Calculated properties

compound, space group, system, theory, remark, result, measured
B1 magnesium monoxide, -, -1.6% uniaxial deformation along [111], DFT (LDA), -, elastic strain energy 2.757 meV atom⁻¹; axial stress under uniaxial loading (tensile positive) -5.741 GPa, -
In2AlSb3, C222, -, DFT (LDA), doubtful: it includes the strain energy of another functional's geometry, formation enthalpy -0.11 eV per atom, -
lutetium orthotantalate, P-4m2, -, DFT-PBE, -, formation enthalpy -3.01 eV per atom, -
delafossite CuInO2, R-3m, +1% biaxial strain in the (10-10) plane, DFT-PBEsol, -, cell volume per atom 13.8 Å3/atom, unstrained CuInO2 (R-3m): volume = 13.60 Å³/atom (diffraction)
Ba2ZrTiSe6, Pmm2, -, DFT (LDA), doubtful, N(E) within ~0.2 eV of EF 0.127 states/eV per atom, -
PtSn4, Ccce, -, DFT-PBE, -, lattice parameter along the a axis 6.538 angstrom; cell length b 11.59 angstrom; unit-cell parameter c 6.532 angstrom; ρ_calc 8.994 g/cc; mean distance to the closest neighbouring atom 2.832 angstrom, "a = 6.421, b = 11.359, c = 6.377 Å (orthorhombic PtSn4 type, single crystal, 300 K, Ccca setting, single-crystal X-ray diffraction, on the paper's own axes)"
ordered Ge0.8Si0.2, C2/m, (100) in-plane biaxial strain of +1.6%, GFN1-xTB (tight binding), -, elastic strain energy 4.981 meV atom⁻¹; average in-plane stress (tensile positive) 2.044 GPa, -
ZrLiSiAs, P4/nmm, -, SevenNet-l3i5 (machine-learned potential), -, C44 49.81 GPa, -
rock-salt HfC, Fm-3m, +1.12% shear strain between [001] and [110], vdW-DF2, without LO-TO splitting, highest Γ-point phonon frequency 385 cm^-1, -
BiGaO3, Pm-3m, -, DFT-r2SCAN, -, formation enthalpy -1.52 eV per atom, -
BiSbTe3, R3m, 3 GPa, PBE+D3(BJ), -, lattice parameter along the a axis 4.248 angstrom; unit-cell parameter c 29.26 angstrom; ρ_calc 7.772 g/cc; mean distance to the closest neighbouring atom 3.026 angstrom; minimum first-shell distance around Bi 3.034 angstrom; maximum first-shell Bi–neighbour separation r_max 3.177 angstrom, -
titanium orthosilicate, F-43m, -, DFT-PBE, -, static k value 5.0, "Ti0.5Si0.5O2 (alloy): static permittivity = 23 (sol-gel film calcined at 600 C, 0.5 kHz to 13 MHz, approximate)"